Calculated properties

According to CHGNet 0.3.0 (machine-learned potential), L12 GaPt₃ has an average volume per atom of 15.4 Å^3/atom. As measured, GaPt3 (P4/mbm) has a volume of 14.76 Å³/atom (diffraction).
At the GGA-PBE level, Ga₅NiHf₄ (P4/m) shows an average volume per atom of 17.4 Å^3/atom.
At the PBE+D3(BJ) level, Al₆P₅As (P-4m2) shows an average volume per atom of 20.9 Å^3/atom.
According to GGA-PBEsol, Ti₂SrBaO₆ (Amm2) (+2% biaxial strain parallel to (001)) has an average volume per atom of 12.6 Å^3/atom.
According to GGA-PBEsol, Fe₂BiAlO₆ (R3) has an average volume per atom of 10.8 Å^3/atom.
At the PET-OMat-S (machine-learned potential) level, Ba2TiO4 (I4/mmm) shows an average volume per atom of 15.8 Å^3/atom. In experiments on Ba2TiO4 (P21/c), the volume is 17.65 Å³/atom (diffraction).
At the DFT-LDA level, Nb₃Ti₃C₄ (P3m1) shows an average volume per atom of 12.2 Å^3/atom.
According to GGA-PBEsol, Ta₂ZrHfSi₄ (Pmmm) has an average volume per atom of 16.3 Å^3/atom.
At the DFT-LDA level, TaWC2 (C2/m) (-0.75% biaxial strain in the (001) plane) shows an average volume per atom of 10.4 Å^3/atom.
According to PET-OMAD-S (machine-learned potential), Mo₃Nb₂HfN₆ (P-6m2) (P-6m2 configuration, 17% heteroatomic pairs) has an average volume per atom of 10.2 Å^3/atom.
At the r²SCAN level, Ge₃Si (R3m) (+2.4% biaxial strain parallel to (11-20)) shows an average volume per atom of 23.0 Å^3/atom.
According to r²SCAN, AlIn₃Sc₂N₆ (Pm) (-1% [100] uniaxial strain) has an average volume per atom of 11.5 Å^3/atom.
According to r²SCAN, TaVMoC2 (R3m) (+3% uniaxial strain along [1-100]) has an average volume per atom of 11.6 Å^3/atom.
At the GGA-PBE level, NiZrSi₂ (Pmn2₁) (-1.6% biaxial strain parallel to (001)) shows an average volume per atom of 14.2 Å^3/atom.
According to r²SCAN, Nb₂HfN₃ (P-3m1) has an average volume per atom of 11.0 Å^3/atom.
According to GFN1-xTB (tight binding), Ge₈Si₇C (Cm) (-0.8% [001] uniaxial strain) has an average volume per atom of 21.3 Å^3/atom.
At the r²SCAN level, rhombohedral Bi (R-3m) shows an average volume per atom of 36.7 Å^3/atom. Experimentally, it has a volume of 35.38 Å³/atom (diffraction).
At the GGA-PBEsol level, Sn₃SiGe₄ (Cm) (-2.25% [010] uniaxial strain) shows an average volume per atom of 26.5 Å^3/atom.
At the PBE+D3(BJ) level, CdS (P6₃/mmc) shows an average volume per atom of 20.2 Å^3/atom. As measured, CdS (F-43m) has a volume of 24.81 Å³/atom (diffraction).
At the SevenNet-l3i5 (machine-learned potential) level, SbTaO4 (Cmmm) shows an average volume per atom of 13.9 Å^3/atom. When SbTaO4 (Pnna) is measured, the volume is 13.37 Å³/atom (diffraction).
At the GGA-PBEsol level, CdAg₇ (Cmmm) shows an average volume per atom of 17.0 Å^3/atom.
According to GGA-PBE, Al₆Mn₆Er (Immm) has an average volume per atom of 14.4 Å^3/atom.
At the GGA-PBE level, Ru shows an average volume per atom of 13.7 Å^3/atom. Experimentally, it has a volume of 13.57 Å³/atom (diffraction).
According to MACE-MPA-0 (machine-learned potential), ScGaAl2O6 (R3) has an average volume per atom of 9.8 Å^3/atom.
According to r2SCAN+rVV10, Bi₂Y₂PCl (P3m1) has an average volume per atom of 29.0 Å^3/atom.
At the rev-vdW-DF2 level, TiZrGe₂ (R-3m) (-0.8% [0001] uniaxial strain) shows an average volume per atom of 19.0 Å^3/atom.
At the PET-OMat-S (machine-learned potential) level, CrTi₂ZrC₄ (C2/m) (+1% biaxial strain parallel to (001)) shows an average volume per atom of 10.7 Å^3/atom.
According to GGA-PBE, β-MoGe2 (I4/mmm) (+0.5% biaxial strain in the (001) plane) has an average volume per atom of 15.5 Å^3/atom. In the lab, unstrained MoGe2 (Pnma) shows a volume of 15.65 Å³/atom (diffraction).
At the GGA-PBEsol level, ReWO₆ (P4/mbm) shows an average volume per atom of 13.5 Å^3/atom.
At the PET-OMat-S (machine-learned potential) level, NbTa₅N₆ (Cm) (-2% [010] uniaxial strain) shows an average volume per atom of 11.5 Å^3/atom.
At the rSCAN level, B2 RuZr (Pm-3m) (at 12 gigapascals) shows an average volume per atom of 16.4 Å^3/atom. In the lab, RuZr (Pm-3m) at ambient pressure shows a volume of 17.16 Å³/atom (diffraction).
At the MACE-MPA-0 (machine-learned potential) level, Ga₂FeMnF₁₀ (C2/m) (-3% biaxial strain parallel to (001)) shows an average volume per atom of 13.2 Å^3/atom.